DFT results

When KBe2BO3F2 (R32) is measured, the optical gap is 8.43 eV (UV absorption edge). We ran HSE06@PBE on KBe2BO3F2 (R32) and found that its theoretical largest eigenvalue gap in the neighborhood of the Fermi level is 8.164 eV and its theoretical HOMO-LUMO gap is 8.164 eV.
When a Sb atom occupying a Se lattice site in MgAl2Se4 (I-4) (sublattice concentration 1/20) is calculated with PET-OMat-S+D3(BJ) (machine-learned potential), the ΔE_sub is 2.70 eV.